First-principles data

Crystal & Space group & Case & Functional & Remark & Result & expt. \\
\hline
NaBiS2 & P41212 & - & r2SCAN+rVV10 & - & calculated minimum vertical gap between the valence and conduction bands 1.32 eV & NaBiS2 (alloy, Fm-3m): band gap = 1.4 eV (nanostructure, optical absorption) \\
Y2ReO6 & P42/mnm & - & DFT-HSE06 & - & calculated minimum vertical gap between the valence and conduction bands 1.74 eV & - \\
Ca2HfTiO6 & #11 & - & DFT-HSE06 & - & calculated minimum vertical gap between the valence and conduction bands 4.53 eV & - \\
BaLaAlO4 & #19 & - & DFT-HSE06 & - & calculated minimum vertical gap between the valence and conduction bands 6.07 eV & - \\
Cs2Ir3Sb3 & #193 & - & DFT-HSE06 & - & calculated minimum vertical gap between the valence and conduction bands 1.20 eV & - \\
Ca4As2Se & #122 & - & DFT-HSE06 & - & calculated minimum vertical gap between the valence and conduction bands 2.40 eV; bandgap calculated with spin–orbit coupling (SOC) 2.31 eV & - \\
Ba3Si2O7 & #14 & - & DFT-HSE06 & - & calculated minimum vertical gap between the valence and conduction bands 5.73 eV & - \\
TlPa3O8 & #194 & - & DFT-HSE06 & - & calculated minimum vertical gap between the valence and conduction bands 2.88 eV & - \\
La3SbO7 & #63 & - & DFT-HSE06 & - & calculated minimum vertical gap between the valence and conduction bands 4.97 eV & - \\
Ag3VTe4 & #215 & - & r2SCAN+rVV10 & - & calculated minimum vertical gap between the valence and conduction bands 0.91 eV & - \\
Mo7Sb8S14 & #143 & - & DFT-HSE06 & - & calculated minimum vertical gap between the valence and conduction bands 0.95 eV; bandgap calculated with spin–orbit coupling (SOC) 0.66 eV & - \\
BaY2GeO3N2 & #69 & - & PBE0 & - & calculated minimum vertical gap between the valence and conduction bands 4.40 eV; bandgap calculated with spin–orbit coupling (SOC) 4.14 eV; calculated density 6.25 g/cm3; energy above the lowest-energy combination of other phases 163 meV atom⁻¹ & - \\
Heusler alloy Ru2TiGe & - & - & DFT-HSE06 & - & calculated minimum vertical gap between the valence and conduction bands 0.93 eV; bandgap calculated with spin–orbit coupling (SOC) 0.66 eV; calculated density 9.86 g/cm3; energy above the lowest-energy combination of other phases -255 meV atom⁻¹ & - \\
cubic ZrW2O8 & #198 & - & DFT-HSE06 & - & calculated minimum vertical gap between the valence and conduction bands 5.33 eV; bandgap calculated with spin–orbit coupling (SOC) 5.23 eV; calculated density 5.01 g/cm3; energy above the lowest-energy combination of other phases 10 meV atom⁻¹ & band gap = 4.0 eV, density = 5.08 g/cm³ \\
BaSnN2 & #19 & - & DFT-HSE06 & - & calculated minimum vertical gap between the valence and conduction bands 2.67 eV; bandgap calculated with spin–orbit coupling (SOC) 2.62 eV & - \\
TlAgMgCdSe4 & #7 & - & DFT-HSE06 & - & calculated minimum vertical gap between the valence and conduction bands 1.17 eV; bandgap calculated with spin–orbit coupling (SOC) 1.07 eV & - \\
Cd2Nb2O7 & I-42d & - & HSEsol & - & calculated minimum vertical gap between the valence and conduction bands 3.99 eV; calculated density 6.36 g/cm3; energy above the lowest-energy combination of other phases 15 meV atom⁻¹ & Cd2Nb2O7 (cubic, Fd-3m): density = 6.28 g/cm³ (298 K) \\
La5Al3Ti3O18 & #2 & - & DFT-HSE06 & - & calculated minimum vertical gap between the valence and conduction bands 4.32 eV; calculated density 5.94 g/cm3; energy above the lowest-energy combination of other phases 38 meV atom⁻¹ & - \\
beta-PbO & #57 & - & HSE06+D3 & - & calculated minimum vertical gap between the valence and conduction bands 3.20 eV; bandgap calculated with spin–orbit coupling (SOC) 2.83 eV; calculated density 10.03 g/cm3; energy above the lowest-energy combination of other phases 10 meV atom⁻¹ & band gap = 2.8 eV (massicot), density = 9.64 g/cm³ (yellow, orthorhombic (massicot), 303 K, X-ray); PbO (P4/nmm): smallest direct gap = 2.84 eV (300 K, optical absorption) \\
TlLu7Ge4O20 & P1 & - & DFT-HSE06 & - & calculated minimum vertical gap between the valence and conduction bands 3.96 eV; bandgap calculated with spin–orbit coupling (SOC) 3.94 eV & - \\
SnGe8 & #147 & - & DFT-HSE06 & - & calculated minimum vertical gap between the valence and conduction bands 0.43 eV; bandgap calculated with spin–orbit coupling (SOC) 0.31 eV & - \\
FeMoO4 & #215 & - & DFT-HSE06 & - & calculated minimum vertical gap between the valence and conduction bands 2.78 eV; calculated density 4.43 g/cm3; energy above the lowest-energy combination of other phases 87 meV atom⁻¹ & FeMoO4 (β (MnMoO4 type, monoclinic), C2/m): density = 4.368 g/cm³ (X-ray density) \\
In2V3Cl8 & #166 & - & DFT-HSE06 & - & calculated minimum vertical gap between the valence and conduction bands 2.86 eV & - \\
LaBiGa2O6 & #36 & - & DFT-HSE06 & - & calculated minimum vertical gap between the valence and conduction bands 4.80 eV & - \\
CaNdAlTiO6 & #7 & - & DFT-HSE06 & 4f levels left out & calculated minimum vertical gap between the valence and conduction bands 4.93 eV; bandgap calculated with spin–orbit coupling (SOC) 4.90 eV & - \\
CaFe2O4-type CaGa2O4 & - & - & DFT-HSE06 & - & calculated minimum vertical gap between the valence and conduction bands 5.13 eV; bandgap calculated with spin–orbit coupling (SOC) 5.04 eV & - \\
Bi12In19GaO48 & #5 & spin polarization neglected & r2SCANh & - & calculated minimum vertical gap between the valence and conduction bands 3.83 eV; calculated density 7.86 g/cm3 & - \\
Ag2GeTeS2 & #44 & - & DFT-HSE06 & - & calculated minimum vertical gap between the valence and conduction bands 0.98 eV & - \\
BaTi5O11 & P21/c & - & DFT-HSE06 & - & calculated minimum vertical gap between the valence and conduction bands 4.29 eV & - \\
α-BiTaO4 & - & - & DFT-HSE06 & - & calculated minimum vertical gap between the valence and conduction bands 4.57 eV; calculated density 9.04 g/cm3; energy above the lowest-energy combination of other phases -34 meV atom⁻¹ & BiTaO4 (phase not stated): density = 9.149 g/cm³ (from XRD lattice parameters); BiTaO4 (P-1): band gap = 3.06 eV (powder, UV-vis diffuse reflectance) \\
PtHfO4 & #65 & - & DFT-HSE06 & - & calculated minimum vertical gap between the valence and conduction bands 2.22 eV & - \\
SrSi4O9 & #4 & - & PBE0 & - & calculated minimum vertical gap between the valence and conduction bands 7.43 eV; calculated density 2.86 g/cm3; energy above the lowest-energy combination of other phases 38 meV atom⁻¹ & - \\